Computed values

With DFT (LDA), we obtain for the (100) surface of RbKCaH4 in I4mm (8.8 Å film) (remark: doubtful: it includes the strain energy of another functional's geometry) a surface energy of 0.37 J/m2.
Calculations on ScPdIn2 in C2/m with HSE12 yield a calculated band gap of 0.00 eV.
With DFT-r2SCAN, we obtain for Y2Sc2Cu4O4Te3Se in I4mm a formation energy of -1.98 eV/atom.
Calculations on P substituting for Se (site 2 of 2) in Pt3Se4 in R-3m (1 in 16) with r2SCAN+rVV10 yield a lattice constant a of 3.733 Å, a lattice constant c of 34.85 Å, a mean distance from the doped site to its 3 nearest neighbours of 2.236 Å and a change in volume per atom of 0.165 %.
Calculations on K2Na2ThO4 in C2/m with r2SCAN+D3(BJ)-ATM yield a formation energy of -2.35 eV/atom.
With DFT-r2SCAN, we obtain for HfFe2Al in P4/mmm, tetragonal a density of states within about 0.4 eV of the Fermi level of 0.668 states/eV per atom, a spin polarisation near the Fermi level of -65.73 % and a largest spin moment on one atom of 0.630 μB.
With DFT-HSE06, we obtain for EuPdGe3 in I4mm, tetragonal a net magnetic moment of 1.38 μB/atom.
Calculations on the (110) face of La2InGa in P4/mmm, tetragonal (5.4 Å film) with DFT-r2SCAN yield a mean distance to the nearest neighbour of 3.296 Å, a distance between the film's outermost nuclei of 3.197 Å and a shortest distance between two atoms of 3.261 Å.
Calculations on the (110) face of BaCa3Se4 in P4/mmm, tetragonal (9.2 Å film) with HSEsol yield an electron affinity of 2.03 eV.
With PET-OMAD-S (machine-learned potential), we obtain for GaAl3P3Bi in R3m, rhombohedral a shear modulus (Hill average) of 32.85 GPa, a Young's modulus (Hill average) of 84.66 GPa, an elastic constant C11 of 117.2 GPa, an elastic constant C12 of 44.63 GPa, an elastic constant C13 of 39.41 GPa and an elastic constant C33 of 119.0 GPa.
Measurements on CuBS2 (I-42d) find an optical gap of 3.61 eV (at an unstated temperature, by diffuse reflectance, on a powder). With DFT-HSE06, we obtain for chalcopyrite CuBS2 a calculated widest gap near the Fermi level of 2.789 eV and a calculated gap between filled and empty levels of 2.789 eV.
With vdW-DF-C09, we obtain for lead on the indium site (site 1 of 2) in In2Ga2SeTe3 in P3m1, trigonal (1 in 8) (remark: doubtful: the moment doesn't fit the electron count, so bands are partly filled on this k-mesh) a net spin moment of the cell of 0.547 μB and a largest spin moment on one atom of 0.133 μB.
With DFT-HSE06, we obtain for a neutral ruthenium-on-zirconium antisite in Zr2RuGa8 in P4/mmm, tetragonal (44-atom cell, from the pure elements) (remark: doubtful: it includes the strain energy of another functional's geometry) a formation energy of 2.73 eV.
Calculations on Pt9ZnSn2 in P4/mmm, tetragonal with DFT-r2SCAN yield a lattice constant a of 3.981 Å and a lattice constant c of 11.94 Å.
Calculations on Sb8Se3 in C2/m with r2SCAN+rVV10 yield a lattice constant a of 7.283 Å, a lattice constant b of 4.222 Å, a lattice constant c of 21.11 Å, a density of 6.237 g/cm³, a mean distance to the nearest neighbour of 2.884 Å and a mean distance from Se to its 3 nearest neighbours of 2.895 Å.
With r2SCAN+rVV10, we obtain for Ge2Sb4Se3Te5 in Cm a lattice constant a of 7.194 Å, a lattice constant b of 4.150 Å and a lattice constant c of 27.43 Å.
Calculations on the (100) surface of Ra2TeF2 in I4/mmm (4.4 Å film) with HSE12s yield a calculated band gap of 2.24 eV.
Calculations on antimony on the lead site in laurionite-type HPbOI (12.5% Sb) with DFT-HSE06 yield a calculated widest gap near the Fermi level of 1.594 eV, a calculated gap between filled and empty levels of 1.591 eV, a net spin moment of the cell of 1 μB and a largest spin moment on one atom of 0.180 μB.
Calculations on neutral nitrogen in an interstitial position in Sr2Au in I4/mcm, tetragonal (24-atom cell) with HSE12s yield a density of states within about 0.4 eV of the Fermi level of 0.562 states/eV per atom.
Calculations on nitrogen on the oxygen site (next to 1 Al and 1 Mo) in Sr3Al2MoO9 in P-3m1, trigonal (3.7% N) with DFT-r2SCAN yield a lattice constant a of 5.432 Å, a lattice constant c of 6.678 Å, a mean distance from the doped site to its 2 nearest neighbours of 1.887 Å and a change in volume per atom of 0.421 %.
With r2SCAN+D3(BJ), we obtain for a sheet of TaWS3Se in Pm (3 layers) a cleavage energy of 0.50 J/m2.
Calculations on the (100) face of In2GaP2Sb in I-4m2, tetragonal (6.3 Å film) with DFT-HSE06 yield a calculated band gap of 0.35 eV.
Calculations on a neutral indium-on-tin antisite (site 1 of 3) in La2Pd3InSn4 in P-4m2, tetragonal (30-atom cell, from the pure elements) with DFT-r2SCAN yield a formation energy of -0.04 eV.
Calculations on a neutral nickel-on-zirconium antisite in Zr2NiAsP in P6_3/mmc, hexagonal (30-atom cell, from the pure elements) with DFT (LDA) (remark: doubtful: it includes the strain energy of another functional's geometry) yield a formation energy of 3.35 eV.